Simulation summary

With PBEsol, we obtain for Sn$_{2}$Cu$_{2}$LaBa (space group P-3m1) a ρ of 6.806 g/cm^3, a mean nearest-neighbor separation of 2.926 Å, a lattice constant a of 4.680 Å, a c-axis length of 8.243 Å and a mean Cu-site bond distance (CN = 3) of 2.707 Å.
With PBEsol, we obtain for BiKS$_{2}$ (space group R3m) (external pressure of 3 GPa) a min. optical phonon freq. at Γ (imag. as negative) of 81.60 cm^-1, an average ε$_{∞}$ of 7.823, a zero-frequency electronic refractive index (directional average) of 2.797 and a Δn (n$_{e}$ − n$_{o}$) of -0.772.
With HSE03, we obtain for Al$_{3}$PtRu$_{2}$ (space group Cmmm) (external pressure of 1.5 GPa) a theoretical bandgap energy of 0.0 eV.
With r2SCAN+SOC, we obtain for CdYCsCl$_{6}$ (space group P312) an average volume per atom of 35 Å³/atom.
Calculations on LuSi$_{2}$NbO$_{8}$ (space group I-4m2) with TM (remark: doubtful) yield an electron effective mass of 2.18 m_0.
Calculations on SrRaSeTe (space group R3m) with r2SCAN yield an average volume per atom of 39 Å³/atom.
With PBEsol, we obtain for W$_{2}$Ti (space group P-3m1) a ρλ perpendicular to the c-axis of 6.373 10⁻¹⁶ Ω m² and a ρλ product along [001] of 7.045 10⁻¹⁶ Ω m².
With PBEsol, we obtain for Ag$_{2}$Y$_{2}$Te (space group P-6m2) a formation enthalpy of -0.6 eV per atom.
With rSCAN, we obtain for CaSrF$_{2}$ (space group R-3m) (remark: doubtful) a Fermi-surface average of v$_{F}$ of 2.852 10⁵ m/s.
Calculations on Co$_{9}$Mo$_{2}$V (space group P-3m1) with WC (remark: doubtful: it includes the strain energy of another functional's geometry) yield a ΔE$_{mix}$ vs. Pm-3m VCo$_{3}$ and Pm-3m MoCo$_{3}$ of -1.014 meV/atom.
With r2SCAN, we obtain for In$_{2}$AlPd$_{9}$ (space group Immm) ((001) biaxial strain, ε = +0.8%) an average volume per atom of 16 Å³/atom.
With PBEsol, we obtain for InGaNBi (space group Pm) a formation enthalpy of 0.0 eV per atom.
Calculations on GaCdSbS (space group R3m) with PET-MAD-S 1.6 (machine-learned potential) yield a min. optical phonon freq. at Γ (imag. as negative) of 46.25 cm^-1.
With LAK, we obtain for V3Ir (space group Fm-3m) an average volume per atom of 14 Å³/atom. In the lab, V3Ir (Pm-3n) shows a volume of 13.70 Å³/atom (diffraction).
With r2SCAN, we obtain for Cd$_{3}$SeTe$_{2}$ (space group P-4m2) a lattice constant a of 4.548 Å, a c-axis length of 19.16 Å, a ρ of 5.628 g/cm^3 and a mean nearest-neighbor separation of 2.758 Å.
Calculations on KSbTe$_{2}$ (space group R3m) with PBEsol yield a Debye temperature from elastic constants of 178.6 K.
With r2SCAN, we obtain for NiB (space group Cmcm) a lattice constant a of 2.920 Å, a lattice parameter b of 7.307 Å, a c-axis length of 2.962 Å, a ρ of 7.306 g/cm^3, a mean nearest-neighbor separation of 1.934 Å and a shortest bond length from B to its first coordination sphere of 1.783 Å. Experiment gives NiB (Cmcm) a = 2.93 Å (oC8, on the paper's own axes) and a density of 7.13 g/cm³ (CrB type).
With PBEsol, we obtain for NbCoRuSi2 (space group I-4m2) a bulk modulus B of 219 GPa.
With r2SCAN+D3(BJ), we obtain for AlPGeS (space group P3m1) a theoretical lowest direct band-gap energy E$_{dir}$ of 2.165 eV.
With r2SCAN, we obtain for InAlAsSb (space group Pmm2) an average volume per atom of 29 Å³/atom.
Calculations on MoW$_{2}$S$_{6}$ (space group Cm) with r2SCAN+D3(BJ) yield a formation enthalpy of -1.0 eV per atom.
With LDA, we obtain for Al$_{3}$GaZn$_{2}$O$_{8}$ (space group R-3m) (remark: doubtful: it includes the strain energy of another functional's geometry) a formation enthalpy of -2.7 eV per atom.
With r2SCAN+D3(BJ)-ATM, we obtain for CaRbAt$_{3}$ (space group P6$_{3}$/mmc) a formation enthalpy of -1.8 eV per atom.
Calculations on ordered SiS0.5Te0.5Se (space group Cm, no. 8) with r2SCAN+D3(BJ) yield a ρ of 3.500 g/cm^3, a mean nearest-neighbor separation of 2.251 Å, a lattice constant a of 11.55 Å, a lattice parameter b of 5.860 Å, a c-axis length of 6.018 Å and an angle between the a and c axes of the conventional cell of 119.5 °.